First-principles data

Crystal; Space group; experiment; Theory; Remark; Result
C15 Zn₂Zr; Fd3̄m, #227; volume 16.86 Å³/atom (diffraction); RPBE; -; V/N 17.4 Å³/atom
rhombohedral Bi; R-3m; a = 4.546, c = 11.862 Å (hexagonal axes, 298 K, asymmetric X-ray film method); PBE0; -; "lattice parameter a 4.504 angstrom; length of lattice vector c 12.381 angstrom"
CsCl-type CsBr; Pm-3m; static permittivity 6.51 (298 K, at 1 MHz); RPBE; -; low-frequency dielectric constant 15.8
K2ZnSn2Se6; P4/ncc; volume 29.55 Å³/atom (293 K, diffraction); BLYP; it relaxed far from the starting structure; V/N 35.9 Å³/atom
β-Ga₂O₃; -; a = 12.219, b = 3.04, c = 5.805 Å (monoclinic beta, ceramic, powder XRD, on the paper's own axes); vdW-DF3-opt2; -; "lattice parameter a 12.340 angstrom; b lattice parameter 3.067 angstrom; length of lattice vector c 5.846 angstrom; angle between the a and c axes 103.76 deg"
Nd2Zr2O7; Fd-3m; volume 13.86 Å³/atom (diffraction); r²SCANh; -; V/N 13.9 Å³/atom
Mn5Si3-type Zr5Si3; P63/mcm; Debye temperature 434 K (calorimetric, low-temperature specific heat); vdW-DF2; -; "longitudinal sound speed 6.12 km/s; vT 3.55 km/s; TD 429 K"
HgS₈Sb₄; C2/c, #15; -; r²SCANh; -; formation energy from the elements -0.28 eV/atom
perovskite O₃ScSm; -; -; revPBE+D3; -; "isotropic shear modulus 84.6 GPa; effective isotropic Young modulus Y 217 GPa; effective isotropic Poisson ratio 0.282; elastic tensor component C11 296 GPa; elastic tensor component C12 112 GPa; elastic tensor component C13 124 GPa"
delafossite CuGaO2; R-3m; volume 11.32 Å³/atom (diffraction); LAK; -; V/N 11.4 Å³/atom
AgBiP₂Se₆; R3̄, #148; -; DFT-r2SCAN; -; cohesive energy per atom 2.96 eV/atom
Cd₃Cs₂Te₄; Ibam, #72; a = 6.667, b = 13.01, c = 15.39 Å (diffraction, on the paper's own axes); revPBE; -; "lattice parameter a 7.047 angstrom; b lattice parameter 13.650 angstrom; length of lattice vector c 16.245 angstrom"